{"compound": "YbMg2Bi2", "space_group": "P-3m1", "method": "SevenNet-0 (machine-learned potential)", "mean atomic volume [Å³ per atom]": 31, "experiment": "volume = 29.57 Å³/atom (173 K, diffraction)"}
{"compound": "ZrMo3Fe3Ge6", "space_group": "Cmm2", "method": "rSCAN", "remark": "not the ground state", "total magnetic moment per atom [Bohr magnetons per atom]": 0.6}
{"compound": "anatase (TiO2)", "system": "biaxial ε_∥ = -2%, (100) plane", "method": "DFT-r2SCAN", "calculated band gap [eV]": 2.5, "experiment": "unstrained TiO2 (anatase, I41/amd): band gap = 3.2 eV (bulk)"}
{"compound": "InB2N3", "space_group": "Cmc2_1, no. 36", "system": "+1.5% biaxial strain parallel to (100), zero out-of-plane strain", "method": "PBE0@PBE", "calculated band gap [eV]": 2.4}
{"compound": "cobalt vanadium molybdenum oxide Co2VMoO8", "space_group": "C2/m, no. 12", "method": "PBE+U", "mean atomic volume [Å³ per atom]": 12}
{"compound": "Sn4S5TeSe2", "space_group": "Cm", "method": "optB88-vdW", "mean atomic volume [Å³ per atom]": 27}
{"compound": "strontium iron tungsten oxide Sr3FeWO7", "space_group": "I4mm, no. 107", "method": "DFT-PBE", "maximum site-projected spin moment [Bohr magnetons]": 3.473}
{"compound": "intermetallic Au3CuSn4", "space_group": "P2/m, no. 10", "system": "biaxial ε_∥ = -0.8%, (010) plane", "method": "DFT-PBE", "mean atomic volume [Å³ per atom]": 23}
{"compound": "potassium lanthanum zirconium oxide KLaZr2O6", "space_group": "I-42m, no. 121", "method": "DFT-PBE", "hole effective mass m_h* harmonically averaged over directions [m_e]": 1.363}
{"compound": "rhombohedral BaTiO3", "space_group": "R3m", "system": "-2% uniaxial strain along [0001]", "method": "DFT-PBE", "mean atomic volume [Å³ per atom]": 13, "experiment": "unstrained BaTiO3 (R3m): volume = 12.84 Å³/atom (diffraction)"}
{"compound": "Cd2HgS3", "space_group": "I-4m2", "method": "SevenNet-0 (machine-learned potential)", "remark": "without LO-TO splitting", "ω_max(Γ) [cm⁻¹]": 267}
{"compound": "intermetallic RuCuAl2", "space_group": "P4/mmm, no. 123", "method": "DFT-PBEsol", "frequency of the lowest Γ-point optical mode (negative values denote imaginary frequencies) [cm⁻¹]": 125.2}
{"compound": "brunogeierite (Fe2GeO4)", "system": "at the lattice parameters of Co2GeO4", "method": "DFT-r2SCAN", "total magnetic moment per atom [Bohr magnetons per atom]": 1.1}
{"compound": "titanium bismuth iron oxide TiBiFe2O6", "space_group": "R3, no. 146", "method": "LAK", "N(E) within ~0.2 eV of E_F [states/eV per atom]": 0.709, "maximum site-projected spin moment [Bohr magnetons]": 3.852}
{"compound": "Ge", "method": "DFT (LDA)", "bulk modulus K [GPa]": 73, "experiment": "bulk modulus = 77 GPa (diamond cubic)"}
{"compound": "magnesium zinc oxide MgZn7O8", "space_group": "P3m1, no. 156", "system": "biaxial ε_∥ = -1%, (0001) plane", "method": "rigid-ion Morse (force field)", "total energy per atom referenced to zero strain [meV atom⁻¹]": 1.377, "⟨σ_∥⟩ (tension positive) [GPa]": -1.925}
{"compound": "hafnium platinum nickel germanide Hf2PtNiGe2", "space_group": "P-4m2, no. 115", "system": "+2% biaxial strain parallel to (001), zero out-of-plane strain", "method": "DFT-PBE", "total energy per atom referenced to zero strain [meV atom⁻¹]": 13.58, "⟨σ_∥⟩ (tension positive) [GPa]": 5.814}
{"compound": "indium aluminum nitride InAlN2", "space_group": "P3m1, no. 156", "method": "DFT-PBEsol", "calculated minimum direct energy gap [eV]": 0.249, "experiment": "Al0.5In0.5N (alloy, wurtzite, P63mc): optical gap = 2.56 eV (film, sputtered on sapphire, degenerate n-type 10^20-10^21 cm-3, Burstein-Moss shifted)"}
{"compound": "double perovskite WMgSr2O6", "space_group": "I4/m, no. 87", "system": "-1% uniaxial strain parallel to [001]", "method": "DFT-PBE", "remark": "doubtful", "m_e* [m_e]": 1.22}
{"compound": "o-HfO2", "space_group": "Pca2_1, no. 29", "method": "DFT-PBEsol", "mean atomic volume [Å³ per atom]": 11, "experiment": "HfO2 (P21/c): volume = 11.53 Å³/atom (diffraction)"}
{"compound": "indium gallium aluminum phosphide InGaAlP3", "space_group": "Cm, no. 8", "method": "DFT-PBE", "frequency of the lowest Γ-point optical mode (negative values denote imaginary frequencies) [cm⁻¹]": 80.37, "average high-frequency dielectric constant": 9.921, "directionally averaged long-wavelength refractive index": 3.150}
{"compound": "In2Ga2SSe3", "space_group": "P3m1", "method": "HSEsol", "calculated band gap [eV]": 1.3}
{"compound": "copper nickel tin sulfide Cu2NiSnS4", "space_group": "I-4, no. 82", "system": "-2.25% biaxial strain parallel to (001), zero out-of-plane strain", "method": "DFT-PBE", "calculated band gap [eV]": 0.0, "experiment": "Cu2NiSnS4 (phase not stated): optical gap = 1.35 eV (direct, Cu-rich and Ni-poor film, Tauc plot)"}
{"compound": "wurtzite AlN", "space_group": "P63mc", "system": "+0.75% biaxial strain in the (0001) plane", "method": "DFT-PBEsol", "mean atomic volume [Å³ per atom]": 11, "experiment": "unstrained AlN (P63mc): volume = 10.43 Å³/atom (diffraction)"}